Simulation summary

| Crystal | Space group | Case | expt. | Method | Result |
|---|---|---|---|---|---|
| Ba2Ca2SbBiS | I4mm, #107 | - | - | hybrid DFT (HSE06) | unit-cell parameter a 5.268 angstrom; lattice parameter c 18.12 angstrom; crystallographic density Dx 4.738 g/cm³; mean nearest-neighbour distance 3.025 angstrom |
| 2H-BaNiO3 | P63/mmc | +1% biaxial strain in the (0001) plane | unstrained BaNiO3 (hexagonal, P63/mmc): a = 5.631, c = 4.808 Å | hybrid DFT (HSE06) | unit-cell parameter a 5.700 angstrom; lattice parameter c 4.767 angstrom; crystallographic density Dx 6.041 g/cm³; mean nearest-neighbour distance 2.060 angstrom; shortest Ba nearest-neighbour distance 2.858 angstrom; longest Ba–neighbour distance in the first coordination sphere 3.025 angstrom |
| Cu4NiSi2S7 | C2, #5 | at 1.5 gigapascals | Cu4NiSi2S7 (C2): a = 11.551 Å (on the paper's own axes) | DFT (r2SCAN) | unit-cell parameter a 11.54 angstrom; lattice parameter b 5.160 angstrom; lattice parameter c 8.125 angstrom; crystallographic density Dx 4.129 g/cm³; mean nearest-neighbour distance 2.174 angstrom; shortest Ni nearest-neighbour distance 2.257 angstrom |
| PdIn | Pm-3m | - | a = 3.249 Å (B2) | DFT (r2SCAN) | unit-cell parameter a 3.267 angstrom; crystallographic density Dx 10.54 g/cm³; mean nearest-neighbour distance 2.829 angstrom |
| PbSnSe2 | Amm2, #38 | +2% [010] uniaxial strain | - | r²SCAN+rVV10 | unit-cell parameter a 4.277 angstrom; lattice parameter b 4.356 angstrom; lattice parameter c 11.90 angstrom; crystallographic density Dx 7.247 g/cm³; mean nearest-neighbour distance 2.758 angstrom; shortest Pb nearest-neighbour distance 2.855 angstrom |
| Tl2O | R-3m, #166 | - | a = 3.516, c = 37.84 Å (diffraction), density = 10.45 g/cm³ | r²SCAN+D3(BJ) | unit-cell parameter a 3.521 angstrom; lattice parameter c 38.36 angstrom; crystallographic density Dx 10.27 g/cm³; mean nearest-neighbour distance 2.532 angstrom |
| ordered AgSn0.5Si0.5Te2 | P1, #1 | +3% [010] uniaxial strain | - | DFT (PBEsol) | unit-cell parameter a 6.878 angstrom; lattice parameter b 7.244 angstrom; lattice parameter c 9.697 angstrom; crystallographic density Dx 6.018 g/cm³; mean nearest-neighbour distance 2.628 angstrom; shortest Te nearest-neighbour distance 2.479 angstrom |
| Ag3NO3Se | R3c, #161 | +1% [1-100] uniaxial strain | unstrained Ag3NO3Se (α, R3c): a = 8.462, c = 11.372 Å | DFT (r2SCAN) | unit-cell parameter a 8.507 angstrom; lattice parameter c 11.54 angstrom; crystallographic density Dx 6.455 g/cm³; mean nearest-neighbour distance 1.866 angstrom; shortest Ag nearest-neighbour distance 2.149 angstrom; longest Ag–neighbour distance in the first coordination sphere 2.184 angstrom |